DFT results

[HSE06] Cu2ScGaO4 in P-6m2, 2 + 2 superlattice: calculated energy gap = 2.4 eV
[r2SCAN+D3(BJ)] monoclinic PbSnCSi in No. 6, superlattice period 2 + 2: calculated energy gap = 0.0 eV
[HSE06] BiSbSeTe2, freestanding sheet, 180°-twisted bilayer, Te-on-Se stacking: calculated energy gap = 0.7 eV
[rev-vdW-DF2] MgSiS3, freestanding sheet, two monolayers stacked with a 180° twist, sulfur above sulfur: calculated energy gap = 0.0 eV
[LAK] Bi2Se2Te, sheet: calculated energy gap = 1.8 eV
[GW (G0W0@PBE)] orthorhombic hafnium titanate (HfTiO4) in No. 18: calculated energy gap = 4.4 eV; vs measured: HfTiO4 (orthorhombic, Pbcn): optical gap 3.42 eV (film, annealed, indirect allowed transition, XPS Hf:Ti 0.38:0.62, optical absorption)
[GW (G0W0@PBE)] trigonal MoWSe2Te2 in No. 156: calculated energy gap = 1.1 eV
[AM05] orthorhombic Bi2LiNaTe4 in No. 51, superlattice period 2 + 2 (remark: doubtful: differences from other cells or methods may come from unequal k-meshes, smearings or other settings): calculated energy gap = 0.2 eV
[PBE] orthorhombic Al2InPAs2 in No. 44: calculated energy gap = 1.3 eV
[GW (G0W0@PBEsol)] A-type yttria in No. 164: calculated energy gap = 5.9 eV; vs measured: Y2O3 (Ia-3): band gap 5.6 eV (approximate)
[PBE] tetragonal TiNbSr2O6 in No. 123: calculated energy gap = 0.0 eV
[PBE] monoclinic Ni2PtPdCo in No. 7, superlattice period 2 + 2: calculated energy gap = 0.0 eV
[RPBE] trigonal AlGaNa2O4 in No. 164: calculated energy gap = 1.5 eV
[HSE06] trigonal Zn4P2IBr in No. 156, superlattice period 1 + 1: calculated energy gap = 1.0 eV
[AM05] tetragonal Zr2SiGeO8 in No. 82: calculated energy gap = 4.1 eV
[r2SCAN+rVV10] Bi2SSe2, freestanding sheet, parallel-stacked bilayer, Se on top of Se: calculated energy gap = 1.0 eV
[GW (G0W0@LDA)] 2H-tungsten diselenide in No. 194 (remark: doubtful): calculated energy gap = 1.2 eV; vs measured: band gap 1.2 eV (n-type)
[HSE03] indium monotelluride (InTe), freestanding sheet, two monolayers stacked with a 180° twist, tellurium above tellurium: calculated energy gap = 1.7 eV
[PBEsol] Al2Ga2N2PAs in Pm, 3 + 3 superlattice: calculated energy gap = 0.0 eV
[PBEsol] In2AlGaSb2As2 in Pm, 1 + 1 superlattice: calculated energy gap = 0.0 eV
[HSE06@PBE] tetragonal ZnMgO2 in No. 123: calculated energy gap = 3.7 eV; vs measured: ZnMgO2 (alloy, P63mc): band gap 4.5 eV (film)
[PBEsol] orthorhombic Al2AsP in No. 47, superlattice period 3 + 3: calculated energy gap = 0.0 eV
[GLLB-SC] monoclinic SnZrS3Te in No. 3, superlattice period 2 + 2: calculated energy gap = 2.4 eV
[HSE06] orthorhombic Li2ClBr in No. 26: calculated energy gap = 6.5 eV